DFT results

LiO₄I in No. 88
functional: DFT-PBEsol
remark: doubtful
hole effective mass mh* harmonically averaged over directions: 3.364 m0

WSi₂C₃ in No. 156
functional: TPSS
average volume per atom: 11.2 Å3/atom

SnSiO4 in P21
functional: DFT-PBEsol
computed bandgap: 2.42 eV

indium aluminum antimonide In₆AlSb₇ in No. 8
functional: PBE+D3
computed bandgap: 0.00 eV

cadmium gallium sulfide CdGa₂S₄ in No. 227, +2.4% axial strain along [001] at fixed cross-section
functional: DFT-r2SCAN
remark: doubtful
hole effective mass mh* harmonically averaged over directions: 0.717 m0
measured: unstrained CdGa2S4 (I-4): hole mass = 0.59 m_e (single crystal, 10 K, analysis of measured exciton spectra)

Ni₂Pd₄Ge₂Si in No. 6
functional: PET-OMat-S (machine-learned potential)
bulk elastic modulus: 146 GPa

MgCd₃S₂Te₂ in No. 156
functional: DFT-PBE
remark: without LO-TO splitting
top zone-centre optical mode: 337 1/cm

indium gallium aluminum nitride InGa₂Al₃N₆ in No. 156, -3% [0001] uniaxial strain
functional: DFT-PBEsol
hole effective mass mh* harmonically averaged over directions: 0.828 m0
strain energy per atom: 10.14 meV atom⁻¹
axial stress under uniaxial loading (tensile positive): -8.976 GPa

AgPd2Sn in Pmm2
functional: MACE-MPA-0 (machine-learned potential)
enthalpy of formation: -0.33 eV atom⁻¹

Al₄Se₃S in No. 156
functional: PBE+D3(BJ)
computed direct band gap: 2.232 eV

4H diamond (C) in No. 194
functional: SCC-DFTB (tight binding)
stiffness matrix element C33: 1438 GPa
stiffness matrix element C44: 513.6 GPa
νH: 0.106
empirical Vickers hardness estimate: 85.75 GPa
isotropic aggregate VP: 19.08 km s⁻¹
shear sound speed (polycrystalline): 12.67 km s⁻¹
measured: C (cubic, Fd-3m): transverse speed of sound = 12.304 km/s (0 K); C (diamond, Fd-3m): Poisson's ratio = 0.07 (CVD), Knoop hardness = 7000 kgf/mm² (natural), longitudinal speed of sound = 18000 m/s

sodium platinum hydride Na₂PtH₆ in No. 225
functional: DFT-PBEsol
average volume per atom: 10.6 Å3/atom